Simulation summary

r²SCAN-L predicts that K3SmGa3B12S12I (P6322) has an energy of formation of -0.90 eV per atom.
HISS gives CsTbCdSe3 (Cmcm) (after r2SCAN+rVV10 structural relaxation) (remark: 4f levels left out) a calculated band gap of 3.46 eV. In experiments on CsTbCdSe3 (Cmcm), the band gap is 2.67 eV (single crystal, (010) face).
vdW-DF3-opt2 gives PbBrF (P4/nmm) an elastic constant C33 of 48.9 GPa, an elastic constant C44 of 20.7 GPa and an elastic constant C66 of 30.6 GPa.
revPBE+D3 predicts that MoPt2-type VPt2 has a net moment of 0.00 μB per atom.
DFT-LDA gives LuMnO3 (P63cm) an elastic constant C33 of 393 GPa, an elastic constant C44 of 99.7 GPa and an elastic constant C66 of 60.6 GPa.
PBEsol with ACBN0's U's predicts that AlSb (F-43m) (on the r2SCAN+rVV10 structure) (remark: with no U on a p shell) has a calculated band gap of 1.11 eV. In experiments on it, the band gap is 1.63 eV (300 K, bulk).
DFT-LDA gives rutile NiF2 an energy of formation of -1.76 eV per atom. In the lab, it shows a formation enthalpy of -651.5 kJ/mol (298 K).
revPBE predicts that delafossite PdCrO2 has a bulk modulus of 157 GPa.
r²SCANh gives MoOCl2 (C2/m) (remark: in its own antiferromagnetic order) a net moment of 0.00 μB per atom.
r2SCAN meta-GGA predicts that Rb3Ti3O(PO4)3(P2O7) (Pca21) has a lattice constant a of 18.356 Å, a lattice constant b of 6.314 Å and a lattice constant c of 14.840 Å. Measurements on it find a = 18.297, b = 6.304, c = 14.794 Å (orthorhombic, single crystal, 296.15 K, single-crystal XRD, on the paper's own axes).
B3LYP gives pyrite FeS2 a net moment of 0.00 μB per atom.
r²SCAN+rVV10 gives cubic BaSnO3 (Pm-3m) a cohesive energy of 5.41 eV per atom.
r2SCAN meta-GGA gives α-Mg2SiO4 a bulk modulus of 132 GPa. In the lab, Mg2SiO4 (Pnma) shows a bulk modulus of 128 GPa (forsterite, adiabatic).
revPBE gives Sr2SnS3F2 (Pnma) a calculated least direct gap of 2.13 eV.
r²SCAN0 gives B2 CsCl a calculated band gap of 7.72 eV. In the lab, it shows a band gap of 8.3 eV.
B3LYP, Reuss's bound, as under hydrostatic pressure gives smithsonite (ZnCO3) (R-3c) a bulk modulus of 116 GPa. Experiment gives it a bulk modulus of 124 GPa.
r²SCANh predicts that FeTe2O5Br (P21/c) has a spin moment of Fe of 3.93 μB. In the lab, it shows an ordered moment of 4.02 μB (single crystal, for Fe, amplitude of incommensurate modulated moment, combined 1.8 K and 5 K data, neutron diffraction).
DFT (PBE) predicts that full-Heusler Co2FeGa has a spin moment of Co of 1.22 μB and a spin moment of Fe of 2.77 μB.
B3LYP predicts that Cu3Au-type PtCu3 has an energy of formation of -0.20 eV per atom. When PtCu3 (Pm-3m) is measured, the formation enthalpy is -43.19 kJ/mol, or -0.1119 eV/atom (powder, direct synthesis calorimetry).
revTPSS predicts that Cs3As (P63cm) has a volume of 48.1 Å³ per atom. In experiments on Cs3As (P63cm), the volume is 46.77 Å³/atom (293 K, diffraction).
revPBE predicts that BaSrTi2O6 (Fm-3m) has an energy of formation of -2.93 eV per atom.
r²SCANh predicts that Ba3MgNb2O9 (P-3m1) has an electronic permittivity of 4.29.
vdW-DF-cx predicts that diaoyudaoite (NaAl11O17) has an elastic constant C33 of 258 GPa, an elastic constant C44 of 38.8 GPa and an elastic constant C66 of 99.1 GPa. When NaAl11O17 (P63/mmc) is measured, the C33 is 230 GPa (beta alumina, single crystal, optical interferometry), the C44 is 50 GPa (beta alumina, single crystal, inelastic neutron scattering) and the C66 is 108 GPa (beta alumina, single crystal, optical interferometry).
PET-OMATPES (a learned potential that was trained on r²SCAN), at its own relaxed structure and not DFT's predicts that wolframite-type MgWO4 has an energy of formation of -2.61 eV per atom. Experiment gives it a formation enthalpy of -1515.9 kJ/mol (298.15 K, emf).
revPBE gives chalcopyrite TlCuSe2 a lattice constant a of 6.024 Å and a lattice constant c of 12.148 Å. In experiments on it, a = 5.844, c = 11.65 Å (chalcopyrite, L.T., 298 K).
r2SCAN meta-GGA predicts that RbAg2SbS4 (P3221) has a volume of 26.9 Å³ per atom. Measurements on it find a volume of 26.49 Å³/atom (diffraction).
HSE06 hybrid DFT predicts that AlB2-type TiB2 (P6/mmm) has an energy of formation of -1.15 eV per atom. Experiment gives it a formation enthalpy of -304.2 kJ/mol, or -1.051 eV/atom (298 K, nitrogen equilibrium measurements).
BEEF-vdW gives AuSe (C2/m) a lattice constant a of 9.098 Å, a lattice constant b of 3.770 Å, a lattice constant c of 6.507 Å and a cell angle β of 104.23 degrees. In the lab, AuSe (C2/m) shows a = 8.355, b = 3.663, c = 6.262 Å (X-ray diffraction, on the paper's own axes).
PET-OMat, harmonic, on a structure that the potential relaxed and DFT didn't predicts that Cs2AgBiBr6 (Fm-3m) (remark: without LO-TO splitting) has a top optical phonon of 163 cm⁻¹. When it is measured, the highest zone-centre phonon is 175 cm⁻¹ (single crystal, Raman spectroscopy at 532 nm).
DFT (PBE) gives orthorhombic GeS an electronic permittivity of 11.2. Experiment gives it an electronic permittivity of 14.8 (along c).
HSE06 hybrid DFT predicts that CaZn2 (Imma) has a lattice constant a of 4.620 Å, a lattice constant b of 7.401 Å and a lattice constant c of 7.628 Å. When it is measured, a = 4.591, b = 7.337, c = 7.667 Å (on the paper's own axes).
DD-r²SCANH with spin-orbit coupling gives CsSc(SeO3)2 (Pnma) (geometry: r2SCAN) a calculated band gap of 7.45 eV. As measured, it has an optical gap of 5.2 eV (298 K, UV-vis diffuse reflectance).